We ran PBE+U on Ca6Mn5O15 (R32) and found that its formation energy from the elements is -2.56 eV per atom.

When SrSiCO (P3m1) is calculated with LDA, the formation energy from the elements is -0.07 eV per atom.

We ran PBE+D3(BJ) on SnSi4C7 (P-6) and found that its formation energy from the elements is 0.46 eV per atom.

We ran GGA-PBE on La2BiScO6 (P4/mmm) (remark: doubtful: it includes the strain energy of another functional's geometry) and found that its formation energy from the elements is -2.43 eV per atom.

We ran GGA-PBEsol on MgCd2S2Se (P3m1) and found that its formation energy from the elements is -0.84 eV per atom.

In the lab, KCl (Fm-3m) shows a formation enthalpy of -436.7 kJ/mol, or -2.263 eV/atom (298 K, Kubaschewski thermochemical tables). We ran PBE+D3 on rock-salt KCl (Fm-3m) and found that its formation energy from the elements is -2.16 eV per atom.

As measured, Y2O3 (Ia-3) has a formation enthalpy of -1905.3 kJ/mol (298 K). When Y2O3 (R-3c) is calculated with LDA, the formation energy from the elements is -3.89 eV per atom.

When Hf3ZrO8 (P-42m) is calculated with GGA-PBEsol, the formation energy from the elements is -3.52 eV per atom.

As measured, SrMoO3 (Pm-3m) has a formation enthalpy of -295.6 kcal/mol (298 K). We ran GGA-PBE on perovskite strontium molybdate(IV) (Pm-3m) and found that its formation energy from the elements is -2.39 eV per atom.

We ran GGA-PBE on Ti3C2Si MAX phase and found that its formation energy from the elements is -0.87 eV per atom.

When InGaNSb (Pmm2) is calculated with r²SCAN, the formation energy from the elements is 0.03 eV per atom.

We ran GGA-PBEsol on In6AlN2As5 (Cm) and found that its formation energy from the elements is -0.08 eV per atom.

We ran GGA-PBE on TaVO4 (Cmmm) and found that its formation energy from the elements is -2.58 eV per atom.

We ran GGA-PBE on W3Co3Ge2Si (P-6) (remark: doubtful: it includes the strain energy of another functional's geometry) and found that its formation energy from the elements is -0.05 eV per atom.

We ran MACE-MPA-0 (machine-learned potential) on GeSi2 (P3m1) and found that its formation energy from the elements is 0.01 eV per atom.

We ran PBE+U on Cu6MnO8 (Fm-3m) and found that its formation energy from the elements is -1.11 eV per atom.

When Hf5ZrN6 (C2/m) is calculated with GGA-PBE (remark: doubtful: it includes the strain energy of another functional's geometry), the formation energy from the elements is -1.90 eV per atom.

When InWO3 (Pm-3m) (initialized in Pm-3m symmetry) is calculated with GGA-PBEsol, the formation energy from the elements is -1.62 eV per atom.

We ran GGA-PBE on Ca2PbSn5 (Pmmm) (remark: doubtful: it includes the strain energy of another functional's geometry) and found that its formation energy from the elements is -0.34 eV per atom.

We ran MACE-MPA-0 (machine-learned potential) on LuVAg (Fmm2) (remark: doubtful: it relaxed to a cell whose proportions differ from the given one's by over 8%) and found that its formation energy from the elements is 0.21 eV per atom.

We ran LDA on In2Al2SbPAs2 (P1) (P1 order with 56% unlike pairs) (remark: doubtful: it includes the strain energy of another functional's geometry) and found that its formation energy from the elements is -0.28 eV per atom.

We ran revTPSS on SrCaHfSnO6 (F-43m) (remark: doubtful: it includes the strain energy of another functional's geometry) and found that its formation energy from the elements is -2.78 eV per atom.

When TaSbI (P-6m2) is calculated with SevenNet-l3i5 (machine-learned potential) (remark: doubtful: it includes the strain energy of another functional's geometry), the formation energy from the elements is -0.07 eV per atom.

We ran r2SCAN+rVV10 on HfPtS2Se2 (C2/m) (remark: doubtful: it includes the strain energy of another functional's geometry) and found that its formation energy from the elements is -1.03 eV per atom.

When TiNbC2 (P4/mmm) is calculated with revTPSS, the formation energy from the elements is -0.89 eV per atom.

When Ba3PbTa2O9 (P6_3/mmc) is calculated with GGA-PBE (remark: doubtful: it includes the strain energy of another functional's geometry), the formation energy from the elements is -2.69 eV per atom.

When AgCrTaO4 (P4322) is calculated with PBE+U, the formation energy from the elements is -2.19 eV per atom.

When WRu3 (Pmmm) is calculated with SCAN, the formation energy from the elements is 0.08 eV per atom.

We ran SCAN on SnSiC2 (P3m1) (remark: doubtful: it includes the strain energy of another functional's geometry) and found that its formation energy from the elements is 0.99 eV per atom.

When Zr4S2Se3Te3 (P3m1) is calculated with r2SCAN+rVV10, the formation energy from the elements is -1.29 eV per atom.

When Cs2Ag2TiS4 (P42/mcm) is calculated with PET-MAD-S 1.6 (machine-learned potential), the formation energy from the elements is -1.21 eV per atom.

When ZrTi3N4Cl4 (Cmm2) is calculated with LDA (remark: doubtful: it includes the strain energy of another functional's geometry), the formation energy from the elements is -1.91 eV per atom.